Relaxed structures from a DFT study of Li on As's site in As2Te3 (C2/m)

They can include metastable forms and reference structures, such as a clean host or a free molecule. Learned potentials proposed many of the starting structures, and made any amorphous part.

A periodic cell (19 As, 1 Li and 30 Te atoms), relaxed in r2SCAN+rVV10 with forces of up to 0.11 eV/Å left:
50
Lattice="-0.8559 0 9.9521 7.3066 -10.0542 0.0239 7.3066 10.0542 0.0239" pbc="T T T"
Te 5.48 -5.984 0.284
Te 12.716 0.046 0.342
Te 5.324 -1.987 0.402
Te 5.358 2.042 0.481
Te 5.661 6.2 0.577
As 10.204 -4.05 1.414
As 2.71 -2.087 1.441
As 10.174 -0.051 1.421
As 10.305 3.992 1.451
As 2.808 1.927 1.694
Te 7.481 -3.948 2.494
Te 7.249 7.574 2.529
Te 7.369 -7.986 2.738
Te 7.533 0.053 2.689
Te 7.632 3.913 2.887
Te 3.766 -3.977 3.349
Te 10.877 -1.999 3.404
Te 11.147 1.992 3.361
Te 3.488 4.134 3.435
Te 3.411 0.122 3.689
As 8.235 -5.944 4.13
As 8.391 -2.021 4.141
As 8.677 1.927 4.288
As 8.676 5.786 4.407
Li 0.837 0.339 4.811
As 5.156 -5.963 5.631
As 5.269 1.907 5.55
As 5.214 -1.946 5.685
As 12.539 0.063 5.716
As 5.408 6.051 5.76
Te 10.198 -3.96 6.549
Te 9.914 4.073 6.508
Te 2.736 -1.91 6.622
Te 2.863 2.157 6.615
Te 10.073 0.006 6.661
Te 6.263 -7.957 7.096
Te 6.263 -3.998 7.095
Te 6.305 0.036 7.115
Te 6.379 3.987 7.106
Te 6.364 8.162 7.184
As 3.605 -3.933 8.542
As 10.851 -1.938 8.493
As 3.567 3.876 8.594
As 3.58 0.009 8.731
As 10.912 1.985 8.678
Te 8.386 -6.005 9.575
Te 8.374 -1.953 9.561
Te 8.384 2.071 9.65
Te 8.438 6.049 9.647
Te 1.054 0.058 9.7

A periodic cell (19 As, 1 Li and 30 Te atoms), relaxed in HSE06:
50
Lattice="-0.8559 0 9.9521 7.3066 -10.0542 0.0239 7.3066 10.0542 0.0239" pbc="T T T"
Te 12.626 -0.03 0.315
Te 5.373 5.935 0.33
Te 5.328 -6.037 0.371
Te 5.231 -2.014 0.388
Te 5.301 1.966 0.353
As 10.131 -0.18 1.174
As 2.687 2.013 1.326
As 2.573 -2.052 1.363
As 10.224 -4.126 1.54
As 10.214 3.989 1.682
Te 7.499 -4.019 2.721
Te 7.431 -8.073 2.817
Te 7.419 8.065 2.849
Te 7.68 -0.006 2.965
Te 7.602 3.946 3.052
Te 3.611 -3.947 3.346
Te 10.973 -2.08 3.34
Te 4.994 -0.086 3.311
Te 11.119 2.037 3.444
Te 3.564 3.957 3.371
As 8.346 -6.066 4.176
As 8.544 -2.165 4.317
As 8.44 6.127 4.274
Li 1.177 0.001 4.573
As 8.867 2.304 4.761
As 5.18 -6.088 5.683
As 5.308 -2.015 5.744
As 12.46 -0.045 5.738
As 5.372 1.8 5.666
As 5.314 5.954 5.757
Te 2.801 -1.966 6.444
Te 2.891 1.945 6.407
Te 10.117 -4.102 6.587
Te 10.026 -0.053 6.606
Te 9.974 4.093 6.563
Te 6.19 -8.079 7.131
Te 6.235 8.016 7.174
Te 6.185 -4.171 7.276
Te 6.32 -0.087 7.29
Te 6.297 4.01 7.278
As 10.847 -2.216 8.503
As 3.525 -0.039 8.547
As 10.787 1.977 8.629
As 3.649 3.919 8.57
As 3.57 -4.001 8.724
Te 8.363 -2.158 9.545
Te 0.99 -0.01 9.507
Te 8.385 -6.146 9.645
Te 8.323 1.995 9.669
Te 8.309 6.058 9.733

A periodic cell (19 As, 1 Li and 30 Te atoms, charge -2), relaxed in HSE06:
50
Lattice="-0.8559 0 9.9521 7.3066 -10.0542 0.0239 7.3066 10.0542 0.0239" pbc="T T T"
Te 5.386 -5.952 0.321
Te 12.786 0.003 0.335
Te 5.388 5.96 0.321
Te 5.29 -1.997 0.372
Te 5.29 2.004 0.371
As 10.16 -4.088 1.328
As 10.158 4.092 1.33
As 10.321 0.002 1.453
As 2.767 -1.894 1.619
As 2.765 1.898 1.615
Te 7.524 -3.924 2.703
Te 7.637 0.002 2.7
Te 7.523 3.929 2.701
Te 7.429 -7.981 2.83
Te 7.429 7.987 2.83
Te 11.08 -2.02 3.341
Te 3.599 0.003 3.348
Te 11.078 2.023 3.344
Te 3.569 -4.009 3.379
Te 3.571 4.012 3.376
As 8.385 -5.975 4.182
As 8.626 -1.992 4.181
As 8.622 1.996 4.18
As 8.382 5.98 4.182
Li 1.143 0.001 4.446
As 5.347 -6.009 5.795
As 5.224 -2.008 5.763
As 12.574 0.005 5.793
As 5.224 2.015 5.764
As 5.349 6.016 5.794
Te 10.187 -3.995 6.562
Te 2.747 -2.013 6.564
Te 10.141 0.004 6.646
Te 2.748 2.021 6.566
Te 10.186 4.003 6.565
Te 6.333 -8.047 7.238
Te 6.238 0.003 7.207
Te 6.334 8.054 7.236
Te 6.294 -3.957 7.25
Te 6.295 3.964 7.251
As 3.529 -3.955 8.597
As 10.917 -2.038 8.586
As 10.916 2.046 8.587
As 3.531 3.961 8.597
As 3.483 0.002 8.659
Te 8.355 -6.006 9.585
Te 8.44 -1.982 9.622
Te 8.439 1.984 9.623
Te 8.352 6.007 9.586
Te 0.995 0 9.677

A periodic cell (19 As, 1 Li and 30 Te atoms), relaxed in DD-RSH-CAM:
50
Lattice="-0.8559 0 9.9521 7.3066 -10.0542 0.0239 7.3066 10.0542 0.0239" pbc="T T T"
Te 5.343 -6.035 0.341
Te 12.707 -0.035 0.296
Te 5.389 5.94 0.339
Te 5.248 -2.024 0.395
Te 5.312 1.969 0.363
As 10.259 -0.144 1.296
As 2.69 2.028 1.346
As 2.597 -2.057 1.369
As 10.183 -4.133 1.481
As 10.175 4.013 1.593
Te 7.506 -4.009 2.736
Te 7.415 -8.093 2.804
Te 7.39 8.049 2.85
Te 7.723 -0.002 2.971
Te 7.599 3.909 2.99
Te 5.016 -0.062 3.315
Te 3.596 -3.956 3.367
Te 11.029 -2.101 3.358
Te 11.17 2.027 3.408
Te 3.558 3.928 3.369
As 8.341 -6.084 4.187
As 8.41 6.092 4.276
As 8.598 -2.179 4.368
Li 0.882 0.004 4.718
As 8.861 2.205 4.668
As 5.188 -6.075 5.678
As 5.302 -1.981 5.691
As 12.38 -0.037 5.689
As 5.372 1.833 5.671
As 5.329 5.961 5.77
Te 2.797 -1.962 6.446
Te 2.88 1.937 6.435
Te 10.122 -4.115 6.579
Te 9.95 -0.057 6.633
Te 9.986 4.055 6.571
Te 6.176 -8.104 7.111
Te 6.225 8.054 7.167
Te 6.198 -4.153 7.279
Te 6.321 -0.075 7.282
Te 6.309 4.01 7.319
As 10.874 -2.175 8.549
As 3.538 -0.032 8.543
As 10.783 2.02 8.591
As 3.667 3.935 8.554
As 3.606 -3.998 8.65
Te 0.983 -0.02 9.492
Te 8.368 -6.14 9.635
Te 8.38 -2.118 9.615
Te 8.326 1.999 9.691
Te 8.317 6.04 9.728

A periodic cell (19 As, 1 Li and 30 Te atoms, charge -2), relaxed in DD-RSH-CAM with forces of up to 0.10 eV/Å left:
50
Lattice="-0.8559 0 9.9521 7.3066 -10.0542 0.0239 7.3066 10.0542 0.0239" pbc="T T T"
Te 5.4 -5.951 0.34
Te 12.8 0.004 0.347
Te 5.401 5.957 0.337
Te 5.312 -1.998 0.379
Te 5.313 2.005 0.38
As 10.151 -4.08 1.341
As 10.149 4.087 1.34
As 10.303 0 1.448
As 2.77 -1.898 1.599
As 2.767 1.903 1.594
Te 7.503 -3.924 2.69
Te 7.636 0.003 2.705
Te 7.504 3.927 2.687
Te 7.413 -8.011 2.821
Te 7.415 8.016 2.82
Te 11.085 -2.027 3.344
Te 11.081 2.03 3.345
Te 3.567 -4.011 3.394
Te 3.575 0.005 3.378
Te 3.57 4.014 3.392
As 8.36 -5.987 4.185
As 8.622 -2.002 4.2
As 8.618 2.005 4.201
As 8.357 5.99 4.186
Li 1.119 0.001 4.464
As 5.239 -2.004 5.744
As 5.238 2.011 5.748
As 5.348 -6.004 5.796
As 12.575 0.004 5.789
As 5.35 6.012 5.794
Te 2.747 -2.01 6.549
Te 2.746 2.018 6.55
Te 10.168 -4.006 6.561
Te 10.129 0.004 6.641
Te 10.166 4.013 6.563
Te 6.256 0.001 7.209
Te 6.353 -8.049 7.252
Te 6.307 -3.952 7.261
Te 6.31 3.96 7.262
Te 6.355 8.055 7.251
As 3.543 -3.965 8.586
As 10.937 -2.038 8.582
As 3.498 0.004 8.632
As 10.937 2.048 8.583
As 3.546 3.968 8.584
Te 8.351 -6.019 9.583
Te 8.429 -1.982 9.613
Te 0.986 -0.001 9.649
Te 8.43 1.983 9.617
Te 8.348 6.024 9.583

A periodic cell (20 As and 30 Te atoms), relaxed in HSE06 with forces of up to 0.13 eV/Å left:
50
Lattice="-0.8559 0 9.9521 7.3066 -10.0542 0.0239 7.3066 10.0542 0.0239" pbc="T T T"
Te 5.42 -6.041 0.339
Te 5.41 -2.015 0.321
Te 5.424 2.011 0.344
Te 12.727 -0.012 0.398
Te 5.417 6.025 0.374
As 10.219 -4.018 1.413
As 2.913 -2.009 1.404
As 2.949 2.026 1.447
As 10.25 -0.027 1.466
As 10.245 3.986 1.453
Te 7.583 -8.062 2.809
Te 7.541 -4.032 2.752
Te 7.554 0.003 2.785
Te 7.597 4.016 2.852
Te 7.619 8.031 2.861
Te 3.8 -4.036 3.412
Te 10.996 -2.025 3.424
Te 3.796 0.009 3.387
Te 11.053 1.974 3.414
Te 3.712 4.034 3.396
As 8.561 -6.031 4.242
As 8.531 -2.027 4.231
As 1.339 -0.002 4.27
As 8.605 1.993 4.281
As 8.667 6.02 4.31
As 5.171 -6.032 5.738
As 5.148 -2.013 5.716
As 5.191 2.01 5.746
As 12.578 -0.013 5.817
As 5.298 6.03 5.807
Te 10.144 -4.015 6.65
Te 2.722 -2.009 6.633
Te 10.125 -0.025 6.662
Te 2.749 2.034 6.651
Te 10.049 3.992 6.668
Te 6.243 -8.032 7.225
Te 6.197 -4.018 7.172
Te 6.207 -0.007 7.181
Te 6.256 3.994 7.25
Te 6.292 8.041 7.283
As 3.599 -4.034 8.601
As 10.935 -2.03 8.628
As 3.594 0.009 8.583
As 10.901 1.986 8.598
As 3.597 4.029 8.582
Te 8.418 -6.04 9.68
Te 8.433 -2.017 9.664
Te 1.106 -0.003 9.688
Te 8.425 1.996 9.694
Te 8.415 6.025 9.723

A periodic cell (19 As, 1 Li and 30 Te atoms), relaxed in HSE06:
50
Lattice="-0.8559 0 9.9521 7.3066 -10.0542 0.0239 7.3066 10.0542 0.0239" pbc="T T T"
Te 5.332 -6.031 0.334
Te 12.688 -0.035 0.291
Te 5.372 5.936 0.33
Te 5.241 -2.024 0.381
Te 5.305 1.97 0.356
As 10.248 -0.152 1.271
As 2.702 2.03 1.34
As 2.605 -2.06 1.363
As 10.199 -4.131 1.493
As 10.192 4.009 1.603
Te 7.511 -4.012 2.744
Te 7.431 -8.072 2.806
Te 7.413 8.032 2.85
Te 7.713 -0.003 2.977
Te 7.602 3.925 3.002
Te 5.023 -0.068 3.316
Te 3.595 -3.964 3.358
Te 11.011 -2.103 3.351
Te 11.145 2.029 3.412
Te 3.561 3.939 3.36
As 8.352 -6.075 4.176
As 8.59 -2.177 4.347
As 8.421 6.094 4.263
Li 0.943 0 4.67
As 8.857 2.232 4.67
As 5.183 -6.078 5.693
As 5.3 -1.994 5.721
As 12.388 -0.037 5.712
As 5.366 1.836 5.692
As 5.315 5.96 5.775
Te 2.802 -1.963 6.446
Te 2.879 1.935 6.433
Te 10.12 -4.104 6.584
Te 9.97 -0.06 6.629
Te 9.987 4.051 6.572
Te 6.175 -8.099 7.107
Te 6.218 8.044 7.155
Te 6.181 -4.164 7.28
Te 6.315 -0.077 7.276
Te 6.289 4.017 7.314
As 10.86 -2.186 8.542
As 3.519 -0.033 8.546
As 10.774 2.015 8.604
As 3.658 3.925 8.564
As 3.596 -3.994 8.669
Te 0.996 -0.017 9.504
Te 8.382 -6.145 9.645
Te 8.387 -2.117 9.614
Te 8.336 1.994 9.696
Te 8.326 6.051 9.739

A periodic cell (19 As, 1 Li and 30 Te atoms), relaxed in DD-RSH-CAM:
50
Lattice="-0.8559 0 9.9521 7.3066 -10.0542 0.0239 7.3066 10.0542 0.0239" pbc="T T T"
Te 12.633 -0.035 0.312
Te 5.39 5.938 0.342
Te 5.346 -6.04 0.379
Te 5.234 -2.007 0.405
Te 5.304 1.967 0.367
As 10.127 -0.177 1.188
As 2.674 2.016 1.322
As 2.561 -2.05 1.356
As 10.21 -4.129 1.527
As 10.201 3.991 1.677
Te 7.496 -4.019 2.712
Te 7.418 -8.104 2.81
Te 7.409 8.082 2.856
Te 7.704 0.012 2.962
Te 7.603 3.935 3.041
Te 10.992 -2.084 3.346
Te 4.988 -0.077 3.316
Te 3.614 -3.939 3.352
Te 11.143 2.033 3.449
Te 3.563 3.945 3.374
As 8.331 -6.079 4.18
As 8.554 -2.166 4.33
As 8.432 6.126 4.291
Li 1.177 0.004 4.601
As 8.867 2.274 4.762
As 5.381 1.79 5.648
As 5.175 -6.092 5.665
As 5.313 -2.007 5.727
As 12.449 -0.041 5.725
As 5.322 5.956 5.75
Te 2.791 -1.963 6.441
Te 2.889 1.94 6.399
Te 10.11 -4.111 6.578
Te 10.003 -0.055 6.612
Te 9.958 4.093 6.571
Te 6.186 -8.078 7.139
Te 6.234 8.023 7.185
Te 6.192 -4.166 7.275
Te 6.332 -0.086 7.305
Te 6.312 4.006 7.282
As 10.862 -2.205 8.508
As 3.545 -0.033 8.546
As 10.794 1.99 8.619
As 3.66 3.934 8.559
As 3.581 -4.006 8.713
Te 0.98 -0.004 9.491
Te 8.371 -6.133 9.628
Te 8.353 -2.16 9.551
Te 8.311 2.001 9.672
Te 8.3 6.038 9.73
